Computed values

compound  space group  case  theory  remark  result  experimental value
monoclinic AuCuTeSe3  P21/m  -  HISS  doubtful  calculated widest gap near the Fermi level 0.566 eV; calculated gap between filled and empty levels 0.566 eV  -
tetragonal LiCuGa2Se4  I-42m  Se-site Te, 12.5% Te doping  HSE06 hybrid DFT  -  calculated widest gap near the Fermi level 1.181 eV; calculated gap between filled and empty levels 1.181 eV  -
trigonal In3GaSe2S2  P3m1  -  DD-r2SCANH  -  calculated widest gap near the Fermi level 1.740 eV; calculated gap between filled and empty levels 1.740 eV  -
Sr8AuP5  I-4  -  r2SCAN+D4  -  calculated widest gap near the Fermi level 1.294 eV; calculated gap between filled and empty levels 1.294 eV  -
cubic Ca2Nb2O7  Fd-3m  Nb-site Fe, site fraction 1/8  HSE06 hybrid DFT  doubtful  calculated widest gap near the Fermi level 0.649 eV  undoped Ca2Nb2O7 (phase not stated): band gap 4.3 eV (powder)
monoclinic ordered GaP0.5As0.5  P21/m  neutral Ga-site vacancy (next to 1 As, 1 Ga and 2 P), simulation box of 32 atoms  r2SCAN meta-GGA  -  calculated widest gap near the Fermi level 0.491 eV; calculated gap between filled and empty levels 0.000 eV  undoped GaP0.5As0.5 (alloy, F-43m): band gap 2.0 eV (300 K)
BiGaSe3  P-1  neutral Se vacancy (next to 3 Bi), 30-atom cell  HSE12s  -  calculated widest gap near the Fermi level 0.810 eV; calculated gap between filled and empty levels 0.810 eV  -
HfPt4S4Se6  Cm  I substituting for Se (site 3 of 6), 1 in 12  HSE06+D3(BJ)  -  calculated widest gap near the Fermi level 0.236 eV; calculated gap between filled and empty levels 0.000 eV  -
trigonal HfSn2S6  P-3m1  S-site Br (site 1 of 3), site fraction 1/24  r2SCAN+rVV10  -  calculated widest gap near the Fermi level 1.223 eV; calculated gap between filled and empty levels 0.000 eV  -
tetragonal Fr2AsOF5  I4mm  neutral Fr-site vacancy, simulation box of 36 atoms  DFT (PBEsol)  -  calculated widest gap near the Fermi level 3.412 eV; calculated gap between filled and empty levels 0.000 eV  -
rhombohedral YScCS  R3m  -  HSE06 hybrid DFT  -  calculated widest gap near the Fermi level 0.378 eV; calculated gap between filled and empty levels 0.378 eV  -
tetragonal CdHg2SeTe2  I-4m2  neutral Hg-on-Te antisite defect, simulation box of 30 atoms  HISS  -  calculated widest gap near the Fermi level 0.923 eV; calculated gap between filled and empty levels 0.923 eV  -
rhombohedral KNaHg2Br6  R-3  -  HSE06 hybrid DFT  -  calculated widest gap near the Fermi level 3.215 eV; calculated gap between filled and empty levels 3.215 eV  -
ZrTi2Pt3Si3  P3m1  As substituting for Si (site 1 of 3), 1 in 12  BEEF-vdW  -  calculated widest gap near the Fermi level 0.978 eV; calculated gap between filled and empty levels 0.000 eV  -
rhombohedral LaAlO3  R-3c  -  r2SCAN+D3(BJ)  -  calculated widest gap near the Fermi level 4.387 eV; calculated gap between filled and empty levels 4.387 eV  band gap 5.6 eV (single crystal, optical measurement)
rhombohedral VIn2AlO6  R3  neutral vanadium-on-In antisite defect (site 2 of 2), simulation box of 40 atoms  HISS  -  calculated widest gap near the Fermi level 4.059 eV; calculated gap between filled and empty levels 4.059 eV; net spin moment of the cell 10 μB; largest spin moment on one atom 1.705 μB  -
CaGe2O5  P-1  Lu substituting for Ca, 1 in 4  r2SCAN+SOC  -  calculated widest gap near the Fermi level 3.170 eV; calculated gap between filled and empty levels 0.000 eV  -
rhombohedral VTe2H  R3m  -  HSE06+D3(BJ)  -  calculated widest gap near the Fermi level 1.238 eV; calculated gap between filled and empty levels 1.238 eV  -
thortveitite-type Sc2Ge2O7  C2/m  Sn substituting for Ge, 1 in 6  GW (G0W0 from r2SCAN)  -  calculated widest gap near the Fermi level 6.329 eV; calculated gap between filled and empty levels 6.329 eV  -
trigonal InCdGaF6  P312  neutral F-site vacancy, simulation box of 27 atoms  DD-RSH-CAM  -  calculated widest gap near the Fermi level 3.426 eV; calculated gap between filled and empty levels 2.722 eV; net spin moment of the cell 1 μB; largest spin moment on one atom 0.124 μB  -
trigonal Ba3SrNb2O9  P-3m1  O-site As (6-fold site), site fraction 1/18  HSE06 hybrid DFT  doubtful  calculated widest gap near the Fermi level 0.623 eV; net spin moment of the cell 0.500 μB; largest spin moment on one atom 0.194 μB  -
trigonal Mg2HgZn3Te6  P3m1  neutral Te-site vacancy (site 3 of 6), simulation box of 36 atoms  MS1  -  calculated widest gap near the Fermi level 1.500 eV; calculated gap between filled and empty levels 1.500 eV  -
rhombohedral Zn2In3AlO8  R-3m  In-site Pb, site fraction 1/6  r2SCAN meta-GGA  -  calculated widest gap near the Fermi level 1.369 eV; calculated gap between filled and empty levels 0.000 eV  -
trigonal Hf3Sn2S2Se8  P-3m1  -  HSE06+D3(BJ)  -  calculated widest gap near the Fermi level 0.809 eV; calculated gap between filled and empty levels 0.809 eV  -